Simulation summary

Q: What does HSE06 give for TaO2Br in Cmcm?
A: The calculated minimum direct band gap is 2.85 eV.

Q: What does r2SCAN give for Ga3Si2P3 in R3m, rhombohedral?
A: The calculated minimum direct band gap is 1.67 eV.

Q: What does HSE06 give for NaLi2GaF6 in R3?
A: The calculated minimum direct band gap is 9.01 eV.

Q: What does r²SCAN+rVV10 give for 12R-AlNaCs2F6?
A: The calculated minimum direct band gap is 8.08 eV.

Q: What does HSE06 give for PdTeS in Pca21?
A: The calculated minimum direct band gap is 1.22 eV.

Q: What does HSE06 give for MgBaTe2 in Pmc2_1, orthorhombic?
A: The calculated minimum direct band gap is 2.21 eV.

Task: estimate the HSE06 result for CdSbS3 in P-1.
Answer: calculated minimum direct band gap 2.02 eV

Task: estimate the r2SCAN result for Gd2H4S in R-3m, rhombohedral.
Answer: calculated minimum direct band gap 1.89 eV

Task: estimate the HSE06 result for GaSbO4 in I4_1md, tetragonal.
Answer: calculated minimum direct band gap 2.91 eV

Q: What does HSE06 give for cotunnite-type SrH2?
A: The calculated minimum direct band gap is 4.92 eV.

Q: What does HSE06 give for NbS2ICl in P-1, triclinic?
A: The calculated minimum direct band gap is 2.30 eV.

Q: What does HSE06 give for AlSrSiH in P3m1, trigonal?
A: The calculated minimum direct band gap is 1.73 eV, the density is 3.14 g/cc and the decomposition energy ΔE_d (compound minus competing phases) is -55 meV atom⁻¹.

Task: estimate the HSE06 result for MoTeSO8 in P3m1, trigonal.
Answer: calculated minimum direct band gap 2.76 eV

Task: estimate the HSE06 result for VRbB2O6 in Pna2_1, orthorhombic.
Answer: calculated minimum direct band gap 4.08 eV

Q: What does HSE06 give for TiCuRbTe3 in C222_1, orthorhombic?
A: The calculated minimum direct band gap is 1.66 eV.

Task: estimate the HSE06 result for MgTi2O2(PO4)2 in P21/c.
Answer: calculated minimum direct band gap 5.18 eV
Measurements on it find a band gap of 3.37 eV (powder, diffuse reflectance).

Q: What does HSE06 give for LiAlSiO4 in I-4?
A: The calculated minimum direct band gap is 7.56 eV, the density is 2.58 g/cc and the decomposition energy ΔE_d (compound minus competing phases) is 47 meV atom⁻¹.
In experiments on LiAlSiO4 (eucryptite), the density is 2.67 g/cm³ (specific gravity).

Q: What does HSE06 give for PoS2 in P-3m1, trigonal?
A: The calculated minimum direct band gap is 1.30 eV.

Task: estimate the r²SCAN+D4 result for LaIO4 in Cc, monoclinic.
Answer: calculated minimum direct band gap 2.65 eV

Q: What does r2SCAN give for CuKH2 in I-42d, tetragonal?
A: The calculated minimum direct band gap is 2.68 eV.

Q: What does HSE06 give for antifluorite Na2Te?
A: The calculated minimum direct band gap is 2.93 eV.

Task: estimate the HSE06 result for RbAuTe2 in P4/mbm.
Answer: calculated minimum direct band gap 1.71 eV

Q: What does HSE06 give for GaLiH4 in I-4, tetragonal?
A: The calculated minimum direct band gap is 6.81 eV.

Task: estimate the HSE06 result for PtSnSe in Pca21.
Answer: calculated minimum direct band gap 0.88 eV